{"formula": "CrBr3 (chromium bromide)", "sg": "R-3, #148", "xc": "HSEsol", "remark": "the highest of several in any direction", "ω_LO(q → 0) [1/cm]": 328}
{"formula": "Cs4 Ge1 P4 Se12", "sg": "Pca2_1, #29", "experiment": "volume 32.01 Å³/atom (293 K, diffraction)", "xc": "PBE", "remark": "it relaxed far from the starting structure", "average volume per atom [Å^3/atom]": 36.4}
{"formula": "MnGeP2", "sg": "I-42d", "case": "on the r2SCAN structure", "xc": "G0W0@HSE06", "calculated E_g [eV]": 2.02}
{"formula": "Cs2HfF6 (cesium hafnium fluoride)", "sg": "P-3m1, #164", "xc": "r2SCANh", "remark": "without LO-TO splitting", "ω_max(Γ) [1/cm]": 587}
{"formula": "α-Fe2O3", "experiment": "a = 5.034, c = 13.749 Å (hematite (alpha))", "xc": "PBE0", "length of lattice vector a [Å]": 5.028, "cell parameter along the c axis [Å]": 13.746}
{"formula": "CrB-type NiB", "experiment": "formation enthalpy -46.4 kJ/mol, or -0.24 eV/atom (orthorhombic, 298 K)", "xc": "r2SCAN+rVV10", "E_f [eV per atom]": -0.26}
{"formula": "I1 Sb1 Te1", "sg": "C2/m, #12", "case": "structure relaxed with r2SCAN+rVV10", "experiment": "I1 Sb1 Te1 (phase not stated): optical gap 1.28 eV (in the basal plane, E perpendicular to c)", "xc": "G0W0@r2SCAN", "calculated E_g [eV]": 1.39}
{"formula": "La3Si2 (lanthanum silicide)", "sg": "P4/mbm, #127", "experiment": "a = 7.87, c = 4.5 Å", "xc": "r2SCAN+rVV10", "length of lattice vector a [Å]": 7.924, "cell parameter along the c axis [Å]": 4.446}
{"formula": "zabuyelite (Li2CO3)", "sg": "C2/c", "experiment": "optical gap 7.5 eV (roughly, between 7.1 and 7.6 eV by the onset's assumed shape, at 295 K, by reflection electron energy loss spectroscopy)", "xc": "r2SCAN", "calculated E_g [eV]": 5.84}
{"formula": "millerite (NiS)", "sg": "R3m, #160", "experiment": "NiS (P63/mmc): ordered moment 1.45 μB (powder, for Ni, 4.2 K, neutron diffraction)", "xc": "vdW-DF3-opt2", "spin moment at the Ni site [μB]": 0.00}
{"formula": "alpha-NbO2", "sg": "I41/a", "experiment": "formation enthalpy -796.2 kJ/mol (298 K)", "xc": "LAK", "E_f [eV per atom]": -2.86}
{"formula": "B20 PtAl", "experiment": "formation enthalpy -47.95 kcal/mol (298 K)", "xc": "SCAN", "E_f [eV per atom]": -1.30}
{"formula": "CsCl-type LuPd", "sg": "Pm-3m, #221", "xc": "PBE0", "net magnetic moment μ [μB/atom]": 0.00}
{"formula": "CrOCl", "sg": "Pmmn", "experiment": "bulk modulus 29 GPa (orthorhombic FeOCl-type layered ambient phase, single crystal, single-crystal x-ray diffraction in diamond anvil cell)", "xc": "r2SCAN+U+rVV10, Reuss's bound, as under hydrostatic pressure", "B_0 [GPa]": 32}
{"formula": "orthorhombic Ba2SiO4", "xc": "r2SCAN0", "calculated E_g [eV]": 7.55}
{"formula": "chalcopyrite ZnSiP2", "sg": "I-42d", "case": "on the r2SCAN+D4 structure", "experiment": "refractive index 3.31 (at 600 nm, in the basal plane, 300 K), size of the birefringence 0.007 (at 2066 nm, 300 K)", "xc": "r2SCAN", "remark": "of the electrons alone, at long wavelengths", "n": 3.08, "birefringence magnitude": 0.0153}
{"formula": "diamond cubic Si", "sg": "Fd-3m, #227", "experiment": "volume 20.02 Å³/atom (298 K, diffraction)", "xc": "PBEsol", "average volume per atom [Å^3/atom]": 20.1}
{"formula": "orthorhombic Al2W3O12", "xc": "BEEF-vdW", "polycrystalline shear modulus G [GPa]": 38.9, "polycrystalline Young's modulus E [GPa]": 95.5, "ν (polycrystalline)": 0.229, "C11 [GPa]": 86.8, "C12 [GPa]": 23.2, "C13 [GPa]": 23.7}
{"formula": "BaGd2ZnO5", "sg": "Pnma", "xc": "PBE0", "calculated E_g^dir [eV]": 5.32}
{"formula": "RbCu2VS4 (rubidium copper vanadium sulfide)", "sg": "Ama2, #40", "experiment": "band gap 1.45 eV (optical measurement)", "xc": "PBE0", "calculated E_g^dir [eV]": 3.00}
{"formula": "B4 Be4 Na2 O11", "sg": "P1, #1", "xc": "vdW-DF-cx", "calculated E_g [eV]": 5.05}
{"formula": "Ti3AlC2", "sg": "P63/mmc", "experiment": "shear modulus 124 GPa (295 K, pulse-echo ultrasound), Young's modulus 260 GPa (polycrystal, nanoindentation), Poisson's ratio 0.2 (295 K, pulse-echo ultrasound)", "xc": "r2SCANh", "polycrystalline shear modulus G [GPa]": 146, "polycrystalline Young's modulus E [GPa]": 343, "ν (polycrystalline)": 0.175, "C11 [GPa]": 400, "C12 [GPa]": 81.5, "C13 [GPa]": 73.0}
{"formula": "dwornikite (NiSO4·H2O)", "xc": "r2SCAN0", "E_f [eV per atom]": -1.54}
{"formula": "N2 O6 Sr1", "sg": "Pa-3, #205", "experiment": "electronic permittivity 2.46", "xc": "B3LYP", "electronic part of the relative permittivity (ε_el)": 2.34}
{"formula": "Ca3Fe2Si3O12", "sg": "Ia-3d", "xc": "PBEsol", "spin moment at the Fe site [μB]": 3.81}
{"formula": "fcc Ca", "sg": "Fm-3m, #225", "experiment": "a = 5.58 Å", "xc": "revTPSS", "length of lattice vector a [Å]": 5.517}
{"formula": "monoclinic NaSbS2", "sg": "C2/c", "experiment": "NaSbS2 (P-1): volume 23.95 Å³/atom (diffraction)", "xc": "RPBE", "average volume per atom [Å^3/atom]": 27.1}
{"formula": "Ag2 Rb1 S4 Sb1", "sg": "P3_221, #154", "experiment": "volume 26.49 Å³/atom (diffraction)", "xc": "PBE", "average volume per atom [Å^3/atom]": 27.7}
{"formula": "B1 Br3 O7 Pb7", "sg": "C2/c, #15", "experiment": "volume 21.17 Å³/atom (293 K, diffraction)", "xc": "vdW-DF2", "average volume per atom [Å^3/atom]": 24.3}
{"formula": "Br1 Cs1 I2 Pb1", "sg": "Pnma, #62", "xc": "MS2", "E_f [eV per atom]": -1.14}
{"formula": "alpha-quartz-type GaAsO4", "experiment": "a = 4.986, c = 11.375 Å (α-quartz structure, 173 K, diffraction)", "xc": "rVV10", "length of lattice vector a [Å]": 4.992, "cell parameter along the c axis [Å]": 11.575}
{"formula": "Cs2SnI6 double perovskite", "xc": "r2SCAN", "E_f [eV per atom]": -1.08}